First-principles data

At the HSE06 level, Zn2VN3 in Cmc21 shows a calculated band-gap energy of 2.35 eV. Measurements on Zn2VN3 (alloy, P63mc) find a band gap of 2.15 eV (film, optical transmittance edge).
According to r²SCAN, for the best-conducting or the mean polarisation, MgSc3CO3 in Pm-3m has an Epl of the lowest plasmon mode (best-conducting or average polarization) of 1.87 eV.
According to r²SCAN, from the Fermi surface, Mo2P in P21/m has an average Drude plasma frequency of 3.79 eV.
At the r2SCAN level, PrRe2SiC in Cmcm (remark: 4f moments left out) shows a net magnetic moment μ of 0.00 μ_B/atom.
At the vdW-DF3-opt2 level, Li6GeSbSe2 in I4/mmm shows an atomic volume of 18.4 Å^3/atom.
At the r2SCAN level, LaHfN2 in Fd-3m shows an atomic volume of 14.4 Å^3/atom.
According to anisotropic Eliashberg theory in r²SCAN, Mg2B2O in R-3m (spin-orbit: if heavy) has a Tc (anisotropic Eliashberg, r2SCAN, any SOC correction included) of 34.3 K.
According to linear response in r²SCAN, YTcRu in Ima2 (spin-orbit: if heavy) has an EPC constant λ of 1.01.
At the r2SCAN level, Sc4SbTe3 in Pm-3m shows a bulk elastic modulus of 69 GPa.
According to r²SCAN+rVV10, Na3VOS3 in R3m has a ΔEf of -1.50 eV/atom.
According to r2SCAN, LaBi3Sn3Se3S9 in R3c has an atomic volume of 26.6 Å^3/atom.
According to r2SCAN, HgBe4TeSe3 in R3m (temperature: 300) has a κL along the highest-κ direction at 300 K (r2SCAN, BTE) of 17.71 W m-1 K-1, a mean κ_lat at 300 K with no phonon–isotope scattering (r2SCAN phonon BTE) of 15.90 W m-1 K-1, a 4-phonon to total scattering rate ratio for heat-carrying modes (phonon BTE, r2SCAN, 300 K) of 12.1 %, a Λ50 at 300 K (phonon BTE, r2SCAN) of 38.8 nm, a κL along a at 300 K (BTE, r2SCAN) of 17.71 W m-1 K-1 and a κL along b at 300 K (r2SCAN, phonon BTE) of 17.71 W m-1 K-1.